Calculated properties

PBE+D3(BJ) predicts that Sn2S3Te (C2) (at 1.5 GPa) has a mean atomic volume of 27.3 Å^3/atom. Measurements on KNbO3 (Amm2) find a volume of 12.94 Å³/atom (diffraction). MACE-MPA-0+D3(BJ) (machine-learned potential) gives KNbO3 (Amm2) (started as Pm) a mean atomic volume of 13.4 Å^3/atom.